Computed values

* GaAl₂N₃ (space group Imm2): MACE-MPA-0 (machine-learned potential) cell volume per atom 11.0 A^3/atom
* Ti5MoSb2 (space group P-4m2): DFT-PBEsol cell volume per atom 16.8 A^3/atom
* Pd3Pt3Cu2 (space group Immm): EAM (force field) cell volume per atom 13.9 A^3/atom
* PbHg₄Se₂Te₃ (space group R3m): AM05 cell volume per atom 34.7 A^3/atom
* Ti₃Ru (space group Immm), under biaxial strain of -2% in the (001) plane: DFT-r2SCAN cell volume per atom 15.3 A^3/atom
* LaZnSi₃ (space group I-4m2): DFT-HSE06 cell volume per atom 19.0 A^3/atom
* LiZrSe₂ (space group P-3m1), ε_[0001] = -0.75%, uniaxial: r2SCAN+SOC cell volume per atom 20.1 A^3/atom
* Na₂HgSiSe₄ (space group I-42m): DFT (LDA) cell volume per atom 26.7 A^3/atom
* PdHgS₂ (space group P3m1): vdW-DF-cx cell volume per atom 19.3 A^3/atom
* ZrMoGe₄ (space group Cmmm): DFT-PBEsol cell volume per atom 16.2 A^3/atom
* NaAg₃ZrSe₄ (space group P-43m): SCAN cell volume per atom 27.5 A^3/atom
* Ca₂SnO₄ (calcium orthostannate) (space group P2₁/m), at 4 GPa: DFT-PBEsol cell volume per atom 14.7 A^3/atom [measured: Ca2SnO4 (Pbam) at ambient pressure: volume 13.02 Å³/atom (diffraction)]
* Si₇C (space group Amm2): GFN1-xTB (tight binding) cell volume per atom 19.1 A^3/atom
* Cs2AgRhCl6 (space group P-3m1), -1% biaxial strain in the (10-10) plane: DFT-r2SCAN cell volume per atom 29.0 A^3/atom
* PtCuPS₂ (space group Cmc2₁): HISS cell volume per atom 16.4 A^3/atom
* ZrGeO₄ (zirconium germanate) (space group Cmmm), under biaxial strain of +0.8% in the (010) plane: DFT-HSE06 cell volume per atom 11.2 A^3/atom [measured: unstrained ZrGeO4 (I41/a): volume 10.41 Å³/atom (diffraction)]